First-principles data

Q: What does LDA give for a periodic (111) heterostructure of alternating SrTiO3 and SrZrO3 perovskite layers (3 and 1 cation planes in turn, stress-free, space group P-1, pseudocubic axes a ≤ b ≤ c) (remark: not checked against measurements)?
A: The lattice parameter a is 3.888 angstrom, the unit cell parameter b is 3.892 angstrom, the unit-cell dimension c is 3.940 angstrom, the formula unit volume Vfu is 59.63 Å³, the average inter-octahedral bond angle at the shared anions is 166.1 deg and the max. cell-angle deviation from 90° is 0.3 deg.

Q: What does r2SCAN give for AlN, layered hexagonal, buckling suppressed by constraint, Sc dopant on 27.1% of cation sites (stress-free, one quasi-random Al35Sc13N48 cell)?
A: The lattice parameter a is 3.408 angstrom and the cell length c is 4.260 angstrom.

Task: estimate the PBEsol result for fcc iridium [Fm-3m].
Answer: lattice parameter a 3.830 angstrom
When it is measured, a = 3.84 Å (fcc, 298 K).

Q: What does r2SCAN give for wurtzite AlN doped with 25% Sc on the cation sites ((0001) film at -1% biaxial strain, one quasi-random Al36Sc12N48 cell) (remark: not checked against measurements)?
A: The lattice parameter a is 3.191 angstrom and the cell length c is 5.059 angstrom.

Task: estimate the PBEsol result for purple plague (AuAl2) [Fm-3m].
Answer: lattice parameter a 6.003 angstrom
In experiments on AuAl2 (Fm-3m), a = 6 Å (face-centred cubic).

Task: estimate the HSE06 result for AlN in the wurtzite structure with 12.5% Mg and 12.5% Hf cation substitution in the form of all-dopant cation columns along the c direction (stress-free, Al36Mg6Hf6N48 cell) (remark: not checked against measurements).
Answer: lattice parameter a 3.209 angstrom and cell length c 4.987 angstrom

Task: estimate the r2SCAN+rVV10 result for Ge-doped, O-deficient polar orthorhombic Pca2_1 Hf0.5Zr0.5O2 with Ge on 3.12% of cation sites and uncompensated vacancies on 1.56% of O sites (stress-free, one quasi-random Zr16Hf15GeO63 cell) (remark: not checked against measurements).
Answer: lattice parameter a 5.259 angstrom, b-axis lattice parameter 5.032 angstrom and cell length c 5.076 angstrom

Task: estimate the PBEsol result for NaCl-type AlN with 16.7% Zn and 8.33% V substitution on the cation sublattice (stress-free, one quasi-random Al36Zn8V4N48 cell) (remark: not checked against measurements).
Answer: lattice parameter a 4.105 angstrom

Q: What does r2SCAN give for GaN, layered hexagonal, buckling suppressed by constraint, Lu dopant on 41.7% of cation sites (stress-free, one quasi-random Ga28Lu20N48 cell) (remark: not checked against measurements)?
A: The lattice parameter a is 3.577 angstrom and the cell length c is 4.697 angstrom.

Q: What does PBEsol give for Al0.75Sc0.25N, layered hexagonal, buckling suppressed by constraint, Ga dopant on 8.33% of cation sites (clamped to the wurtzite phase's (0001) plane at -2% biaxial strain, one quasi-random Al32Sc12Ga4N48 cell) (remark: not checked against measurements)?
A: The lattice parameter a is 3.164 angstrom and the cell length c is 4.603 angstrom.

Task: estimate the r2SCAN+rVV10 result for NaCl-type AlN with 25% Zn and 12.5% V substitution on the cation sublattice (stress-free, one quasi-random Al30Zn12V6N48 cell) (remark: not checked against measurements).
Answer: lattice parameter a 4.128 angstrom

Q: What does PBEsol give for polar orthorhombic HfO2 (space group Pca2_1) with 12.5% of the cations replaced by Lu and 12.5% by Ta (stress-free, one quasi-random Hf24Lu4Ta4O64 cell) (remark: not checked against measurements)?
A: The lattice parameter a is 5.233 angstrom, the b-axis lattice parameter is 5.024 angstrom and the cell length c is 5.052 angstrom.

Task: estimate the r2SCAN result for orthorhombic SrZn5 [Pnma] (axes b < c < a).
Answer: lattice parameter a 12.969 angstrom, unit-cell parameter b 5.215 angstrom and cell length c 6.640 angstrom
In experiments on it, a = 13.15, b = 5.32, c = 6.72 Å (diffraction, on the paper's own axes).

Task: estimate the LDA result for Ruddlesden-Popper Sr2TiO4 (stress-free, space group I4/mmm, the ideal Ruddlesden-Popper cell's axes a ≤ b) (remark: this method missed its lab check).
Answer: lattice parameter a 3.834 angstrom, unit cell parameter b 3.834 angstrom, unit-cell dimension c 12.378 angstrom and formula unit volume Vfu 90.99 Å³

Q: What does LDA give for (Zn, Ti) co-doped layered hexagonal AlN with 25% Zn and 25% Ti on the cation sites, layers held flat (stress-free, one quasi-random Al24Zn12Ti12N48 cell) (remark: not checked against measurements)?
A: The lattice parameter a is 3.347 angstrom and the cell length c is 4.229 angstrom.

Task: estimate the r2SCAN result for LaRh [Cmcm] (axes a < c < b).
Answer: lattice parameter a 3.972 angstrom, unit-cell parameter b 11.518 angstrom and cell length c 4.130 angstrom

Task: estimate the r2SCAN+rVV10 result for wurtzite AlN alloyed with Li and Hf at 2.08% and 4.17% of the cation sites, respectively (stress-free, one quasi-random Al45Hf2LiN48 cell) (remark: not checked against measurements).
Answer: lattice parameter a 3.129 angstrom and cell length c 4.982 angstrom

Q: What does PBEsol give for a rutile cell of 8 TiO2 formula units with substitution of 2 Sc for Ti and 2 Cl for O (lowest arrangement found, stress-free, space group Imma, the ideal rutile cell's axes a ≤ b) (remark: not checked against measurements; its symmetry isn't settled)?
A: The lattice parameter a is 4.798 angstrom, the unit cell parameter b is 4.798 angstrom, the unit-cell dimension c is 3.077 angstrom, the formula unit volume Vfu is 35.19 Å³ and the max. cell-angle deviation from 90° is 6.4 deg.

Q: What does r2SCAN+rVV10 give for Ti-substituted Pca2₁ Hf0.5Zr0.5O2, 6.25% of cation sites ((111) film at -2% biaxial strain, one quasi-random Hf15Zr15Ti2O64 cell) (remark: not checked against measurements)?
A: The lattice parameter a is 5.193 angstrom, the b-axis lattice parameter is 4.983 angstrom and the cell length c is 5.014 angstrom.

Task: estimate the r2SCAN result for GaN, layered hexagonal, buckling suppressed by constraint, Sc dopant on 41.7% of cation sites (clamped to the wurtzite phase's (0001) plane at +1% biaxial strain, one quasi-random Ga28Sc20N48 cell) (remark: not checked against measurements).
Answer: lattice parameter a 3.371 angstrom and cell length c 4.742 angstrom

Task: estimate the r2SCAN+rVV10 result for zinc blende AlN with Zn on 8.33% of the cation sites and Ta on 4.17% of the cation sites (stress-free, one quasi-random Al42Zn4Ta2N48 cell) (remark: not checked against measurements).
Answer: lattice parameter a 4.404 angstrom

Q: What does r2SCAN give for Zn0.67Mg0.33O (wurtzite), Hf content 4.17% of cation sites, compensating cation vacancies 4.17% of cation sites (stress-free, one quasi-random Zn28Mg16Hf2O48 cell) (remark: not checked against measurements)?
A: The lattice parameter a is 3.297 angstrom and the cell length c is 5.020 angstrom.

Task: estimate the r2SCAN result for C49 hafnium disilicide [Cmcm].
Answer: lattice parameter a 3.6561 angstrom, unit-cell parameter b 14.5896 angstrom and cell length c 3.6414 angstrom
As measured, it has a = 3.672, b = 14.57, c = 3.641 Å (diffraction, on the paper's own axes).

Task: estimate the PBEsol result for perovskite SrTiO3 with 1 Si for Ti in 4 formula units (stress-free, space group P4/m, pseudocubic axes a ≤ b ≤ c) (remark: not checked against measurements).
Answer: lattice parameter a 3.824 angstrom, unit cell parameter b 3.824 angstrom, unit-cell dimension c 3.846 angstrom, formula unit volume Vfu 56.23 Å³ and average inter-octahedral bond angle at the shared anions 175.2 deg

Q: What does PBEsol give for sphalerite-type GaN with 6.25% Ca occupancy of the cation sites and a compensating vacancy fraction of 2.08% on the N sites (stress-free, one quasi-random Ga45Ca3N47 cell) (remark: not checked against measurements)?
A: The lattice parameter a is 4.540 angstrom.

Q: What does r2SCAN+rVV10 give for wurtzite AlN with Dy on 25% of the cation sites (stress-free, one quasi-random Al36Dy12N48 cell) (remark: not checked against measurements)?
A: The lattice parameter a is 3.281 angstrom and the cell length c is 5.135 angstrom.

Task: estimate the PBEsol result for wurtzite GaN alloyed with Li and Nb at 12.5% and 12.5% of the cation sites, respectively (stress-free, one quasi-random Ga36Li6Nb6N48 cell) (remark: not checked against measurements).
Answer: lattice parameter a 3.250 angstrom and cell length c 5.099 angstrom

Task: estimate the PBEsol result for wurtzite Al0.67Sc0.33N doped with 8.33% Ga on the cation sites ((0001) film at +1% biaxial strain, one quasi-random Al28Sc16Ga4N48 cell) (remark: not checked against measurements).
Answer: lattice parameter a 3.304 angstrom and cell length c 4.933 angstrom

Task: estimate the r2SCAN result for wurtzite GaN doped with 16.7% Sc on the cation sites ((0001) film at +2% biaxial strain, one quasi-random Ga40Sc8N48 cell) (remark: not checked against measurements).
Answer: lattice parameter a 3.307 angstrom and cell length c 5.131 angstrom

Q: What does r2SCAN give for wurtzite GaN doped with 50% Sc on the cation sites ((0001) film at +1% biaxial strain, one quasi-random Ga24Sc24N48 cell) (remark: not checked against measurements)?
A: The lattice parameter a is 3.417 angstrom and the cell length c is 5.048 angstrom.

Task: estimate the r2SCAN+rVV10 result for rock salt AlN with Zn on 12.5% of the cation sites and Hf on 12.5% of the cation sites (stress-free, one quasi-random Al36Zn6Hf6N48 cell) (remark: not checked against measurements).
Answer: lattice parameter a 4.160 angstrom

Task: estimate the LDA result for rutile TiO2 with 1 La for Ti and 1 interstitial Li in 8 formula units (lowest arrangement found, stress-free, space group P1, the ideal rutile cell's axes a ≤ b) (remark: not checked against measurements; the rutile cell is partly reconstructed).
Answer: lattice parameter a 4.849 angstrom, unit cell parameter b 4.940 angstrom, unit-cell dimension c 2.988 angstrom, formula unit volume Vfu 35.38 Å³ and max. cell-angle deviation from 90° 8.6 deg